| Crystal | Symmetry | System | Functional | Remark | Result | experiment |
|---|---|---|---|---|---|---|
| MgHfF6 | C2/m, No. 12 | - | r²SCAN | - | theoretical smallest direct gap 8.369 eV | - |
| ordered GaTa0.5Nb0.5O4 | Cmmm, No. 65 | - | r²SCAN | - | theoretical smallest direct gap 2.230 eV | - |
| MgInAlO4 | R3m, No. 160 | under uniaxial strain of +2% in the [0001] direction | HSE | - | theoretical smallest direct gap 4.462 eV | - |
| boron nitride (BN) | P-6m2, No. 187 | under uniaxial strain of +1% in the [0001] direction | DD-PBE0 | - | theoretical smallest direct gap 6.710 eV | BN (hexagonal (layered), P63/mmc): smallest direct gap = 6.42 eV (film, 300 K, photocurrent excitation spectroscopy) |
| Al2O3 | R3m | - | LDA | - | theoretical smallest direct gap 4.400 eV | Al2O3 (sapphire, R-3c): band gap = 9.0 eV (300 K) |
| Cs2ThPbSeS3 | Pm | - | HSE | - | theoretical smallest direct gap 2.752 eV; shear modulus (Hill average) 19.68 GPa; Young's modulus (Hill average) 49.83 GPa; Poisson's ratio (Hill average) 0.266; longitudinal speed of sound in a polycrystal 3.346 km/s; transverse speed of sound in a polycrystal 1.889 km/s | - |
| LuScNb2O8 | I-4m2, No. 119 | constrained to the LuScV2O8 lattice | r²SCAN | - | theoretical smallest direct gap 4.197 eV | - |
| ordered LiIn0.5Ga0.5O2 | I-4, No. 82 | - | HSE | - | theoretical smallest direct gap 3.939 eV | - |
| Na2AcLaSe4 | P2/m, No. 10 | - | GGA-PBEsol | - | theoretical smallest direct gap 2.180 eV | - |
| CsRbAuBr | F-43m, No. 216 | constrained to the CsRbAuI lattice | r²SCAN | - | theoretical smallest direct gap 3.671 eV | - |
| ordered Ba0.5Sr0.5ScSe3 | Cm, No. 8 | constrained to the BaSrSc2Te6 lattice | optB88-vdW | - | theoretical smallest direct gap 1.917 eV | - |
| Mg6GeO8 | Fm-3m, No. 225 | at 6 gigapascals | GW (G0W0 from HSE06) | - | theoretical smallest direct gap 7.832 eV | - |
| Ba2AlVO6 | Fm-3m, No. 225 | - | N12 | - | theoretical smallest direct gap 1.334 eV | - |
| Tl3TaS4 | I-43m, No. 217 | - | DD-RSH-CAM | - | theoretical smallest direct gap 3.359 eV | band gap = 2.6 eV |
| cinnabar (mercury sulfide) | - | -4.5% isotropic strain within the (10-10) plane | rev-vdW-DF2 | doubtful: two programs disagree under rev-vdW-DF2 | theoretical smallest direct gap 1.204 eV | unstrained HgS (α (cinnabar, hexagonal), P3121): band gap = 2.0 eV |
| Na2PbCdCl6 | R3, No. 146 | - | GGA-PBEsol | - | theoretical smallest direct gap 3.637 eV | - |